Simulation summary

| crystal | space group | system | functional | result | experiment |
|---|---|---|---|---|---|
| ordered W0.5Mo0.5S1.5Se0.5 | P3m1, trigonal | - | PBE+D3(BJ) | lattice constant a 3.181 Å; lattice constant c 12.27 Å; density 7.026 g/cm³; mean distance to the nearest neighbour 2.425 Å | - |
| ordered Si0.5Sn0.25Ge0.25 | P-4m2, tetragonal | - | r2SCAN | lattice constant a 4.080 Å; lattice constant c 5.807 Å; density 4.252 g/cm³; mean distance to the nearest neighbour 2.474 Å | - |
| TiWO5 | I4mm, tetragonal | - | PBE | lattice constant a 5.163 Å; lattice constant c 9.281 Å; density 4.184 g/cm³; mean distance to the nearest neighbour 1.856 Å; shortest distance from Ti to its first shell of neighbours 1.884 Å; longest distance from Ti to its first shell of neighbours 1.901 Å | - |
| Ti2MoFe | P2/m, monoclinic | - | PBE | lattice constant a 2.766 Å; lattice constant b 4.136 Å; lattice constant c 5.141 Å; density 7.058 g/cm³; mean distance to the nearest neighbour 2.567 Å; β of the conventional cell 98.02 ° | - |
| KLaTi2O6 | Pmm2, orthorhombic | - | PBEsol | lattice constant a 3.887 Å; lattice constant b 7.804 Å; lattice constant c 3.887 Å; density 5.207 g/cm³; mean distance to the nearest neighbour 2.087 Å | - |
| ordered Mg0.5Zn0.5O | Pmn2_1, orthorhombic | (001)-plane biaxial strain: +1.6% | PBE | lattice constant a 3.355 Å; lattice constant b 5.764 Å; lattice constant c 5.156 Å; density 4.053 g/cm³; mean distance to the nearest neighbour 2.004 Å; shortest distance from Mg to its first shell of neighbours 2.000 Å | - |
| ordered In0.5Ga0.5P0.5As0.5 | P3m1, trigonal | (11-20)-plane biaxial strain: -0.5% | PBEsol | lattice constant a 4.056 Å; lattice constant c 6.670 Å; density 5.052 g/cm³; mean distance to the nearest neighbour 2.423 Å; shortest distance from As to its first shell of neighbours 2.474 Å; longest distance from As to its first shell of neighbours 2.625 Å | - |
| Ti4Nb3Al9 | P4/mmm | - | PBEsol | lattice constant a 5.599 Å; lattice constant c 8.138 Å; density 4.642 g/cm³; mean distance to the nearest neighbour 2.796 Å; shortest distance from Ti to its first shell of neighbours 2.799 Å; longest distance from Ti to its first shell of neighbours 2.841 Å | a = 5.607, c = 8.27 Å (X-ray diffraction) |
| hcp zinc | - | - | PBEsol | lattice constant a 2.609 Å; lattice constant c 4.797 Å; density 7.676 g/cm³; mean distance to the nearest neighbour 2.609 Å | a = 2.665, c = 4.946 Å (hexagonal), density = 7130 kg/m³ (293 K) |
| Pd5NiGe3 | Amm2, orthorhombic | - | r2SCAN | lattice constant a 3.529 Å; lattice constant b 11.44 Å; lattice constant c 6.487 Å; density 10.25 g/cm³; mean distance to the nearest neighbour 2.463 Å | - |
| CaZn2NSb | Pmmm, orthorhombic | at 3 GPa | PBEsol | lattice constant a 3.255 Å; lattice constant b 4.885 Å; lattice constant c 5.278 Å; density 6.067 g/cm³; mean distance to the nearest neighbour 2.302 Å; shortest distance from Ca to its first shell of neighbours 2.442 Å | - |
| Co2Pt2PdNi | C2/m, monoclinic | (001)-plane biaxial strain: +1% | PBE | lattice constant a 8.367 Å; lattice constant b 3.852 Å; lattice constant c 5.274 Å; density 13.78 g/cm³; mean distance to the nearest neighbour 2.626 Å; shortest distance from Pt to its first shell of neighbours 2.621 Å | - |
| ordered Zr0.5Ti0.5O2 | Pmn2_1, orthorhombic | (001)-plane biaxial strain: -1% | PBEsol | lattice constant a 3.853 Å; lattice constant b 6.171 Å; lattice constant c 9.415 Å; density 3.013 g/cm³; mean distance to the nearest neighbour 1.884 Å; shortest distance from O to its first shell of neighbours 1.796 Å | unstrained Zr0.5Ti0.5O2 (orthorhombic, Pbcn): density = 5.15 g/cm³ (theoretical density from unit cell) |
| Hf2ZrS6 | C2/m, monoclinic | (001)-plane biaxial strain: -1% | PBE+D3(BJ) | lattice constant a 18.57 Å; lattice constant b 3.575 Å; lattice constant c 5.763 Å; density 5.561 g/cm³; mean distance to the nearest neighbour 2.530 Å; shortest distance from Hf to its first shell of neighbours 2.527 Å | - |
| α-Zn3P2 | P42/nmc | - | PBE | lattice constant a 8.120 Å; lattice constant c 11.43 Å; density 4.549 g/cm³; mean distance to the nearest neighbour 2.367 Å; shortest distance from Zn to its first shell of neighbours 2.338 Å; longest distance from Zn to its first shell of neighbours 2.622 Å | a = 8.1, c = 11.45 Å (tetragonal), density = 4.54 g/cm³ (tetragonal, X-ray) |
| Co5Ni3Al18 | Cm | - | PBE | lattice constant a 12.13 Å; lattice constant b 4.058 Å; lattice constant c 15.28 Å; β of the conventional cell 105.9 ° | - |
| MoReS4 | Cm, monoclinic | +1.2% uniaxial strain parallel to [010] | PBE+D3(BJ) | lattice constant a 12.10 Å; lattice constant b 3.156 Å; lattice constant c 5.446 Å; density 6.630 g/cm³; mean distance to the nearest neighbour 2.386 Å; shortest distance from S to its first shell of neighbours 2.367 Å | - |
| MgInAlO4 | Imma, orthorhombic | (001)-plane biaxial strain: -1.5% | r2SCAN | lattice constant a 5.832 Å; lattice constant b 6.035 Å; lattice constant c 8.722 Å; density 4.979 g/cm³; mean distance to the nearest neighbour 1.969 Å; shortest distance from Al to its first shell of neighbours 1.922 Å | - |
| Ca2CrO4 | I4/mmm, tetragonal | - | PBE | lattice constant a 3.715 Å; lattice constant c 12.08 Å; density 3.908 g/cm³; mean distance to the nearest neighbour 2.012 Å; shortest distance from Ca to its first shell of neighbours 2.273 Å; longest distance from Ca to its first shell of neighbours 2.273 Å | - |
| TiPtS4 | P2/m, monoclinic | - | PBE+D3(BJ) | lattice constant a 5.420 Å; lattice constant b 3.483 Å; lattice constant c 5.775 Å; density 5.656 g/cm³; mean distance to the nearest neighbour 2.409 Å; β of the conventional cell 91.80 ° | - |
| ordered Ge0.5Si0.5S2 | I-4, tetragonal | - | PBEsol | lattice constant a 5.542 Å; lattice constant c 8.796 Å; density 2.815 g/cm³; mean distance to the nearest neighbour 2.151 Å; shortest distance from Si to its first shell of neighbours 2.135 Å; longest distance from Si to its first shell of neighbours 2.135 Å | - |
| HfTiO4 | Pmmm | -0.75% uniaxial strain along [010] | r2SCAN | lattice constant a 3.106 Å; lattice constant b 6.600 Å; lattice constant c 6.681 Å; density 7.040 g/cm³; mean distance to the nearest neighbour 1.997 Å; shortest distance from O to its first shell of neighbours 1.950 Å | unstrained HfTiO4 (Pbcn): density = 7.21 g/cm³ |
| 24R-SiC | R3m | +1.5% biaxial strain in the (0001) plane | PBEsol | lattice constant a 3.127 Å; lattice constant c 60.26 Å; density 3.131 g/cm³; mean distance to the nearest neighbour 1.893 Å; shortest distance from C to its first shell of neighbours 1.892 Å; longest distance from C to its first shell of neighbours 1.910 Å | unstrained SiC (21R, R3m): a = 3.08, c = 52.89 Å; unstrained SiC (hexagonal, P63mc): density = 3.2 g/cm³ (300 K) |
| CdCl2 | R-3m | +3% biaxial strain in the (0001) plane | PBE+D3(BJ) | lattice constant a 3.980 Å; lattice constant c 17.02 Å; density 3.910 g/cm³; mean distance to the nearest neighbour 2.681 Å; shortest distance from Cd to its first shell of neighbours 2.681 Å; longest distance from Cd to its first shell of neighbours 2.681 Å | unstrained CdCl2 (R-3m): a = 3.846, c = 17.479 Å, density = 4.05 g/cm³ (given as relative density) |
| WGeSi | Cmmm, orthorhombic | - | PBE | lattice constant a 4.654 Å; lattice constant b 8.075 Å; lattice constant c 4.649 Å; density 10.82 g/cm³; mean distance to the nearest neighbour 2.651 Å; shortest distance from Si to its first shell of neighbours 2.604 Å | - |
| ordered Ga0.125Al0.875N | P3m1, trigonal | (0001)-plane biaxial strain: -2.25% | PBE | lattice constant a 3.069 Å; lattice constant c 20.43 Å; density 3.695 g/cm³; mean distance to the nearest neighbour 1.883 Å; shortest distance from Al to its first shell of neighbours 1.877 Å; longest distance from Al to its first shell of neighbours 1.906 Å | - |
| Sn2GePb | P3m1, trigonal | - | PBEsol | lattice constant a 4.495 Å; lattice constant c 7.502 Å; density 6.543 g/cm³; mean distance to the nearest neighbour 2.749 Å; shortest distance from Pb to its first shell of neighbours 2.729 Å; longest distance from Pb to its first shell of neighbours 2.834 Å | - |
| Ca2Hf2SiCl5 | Immm, orthorhombic | - | PBEsol | lattice constant a 3.836 Å; lattice constant b 7.364 Å; lattice constant c 15.73 Å; density 4.802 g/cm³; mean distance to the nearest neighbour 2.620 Å | - |
| Mo2PS2 | R-3m, rhombohedral | - | PBE+D3(BJ) | lattice constant a 3.123 Å; lattice constant c 27.90 Å; density 6.066 g/cm³; mean distance to the nearest neighbour 2.399 Å; shortest distance from S to its first shell of neighbours 2.361 Å; longest distance from S to its first shell of neighbours 2.361 Å | - |
| ordered TiSi0.5Ge0.5O4 | Imm2, orthorhombic | - | r2SCAN | lattice constant a 6.253 Å; lattice constant b 6.294 Å; lattice constant c 5.797 Å; density 4.723 g/cm³; mean distance to the nearest neighbour 1.838 Å; shortest distance from Ge to its first shell of neighbours 1.857 Å | - |
| ordered Mg0.75Cd0.125Zn0.125O | P4/mmm, tetragonal | - | PBEsol | lattice constant a 4.325 Å; lattice constant c 8.581 Å; density 4.673 g/cm³; mean distance to the nearest neighbour 2.103 Å; shortest distance from O to its first shell of neighbours 2.016 Å; longest distance from O to its first shell of neighbours 2.275 Å | - |
| ordered Mg0.5Zn0.5Te | P3m1, trigonal | (11-20)-plane biaxial strain: +4.5% | PBEsol | lattice constant a 4.515 Å; lattice constant c 7.631 Å; density 4.428 g/cm³; mean distance to the nearest neighbour 2.718 Å; shortest distance from Zn to its first shell of neighbours 2.694 Å; longest distance from Zn to its first shell of neighbours 2.760 Å | - |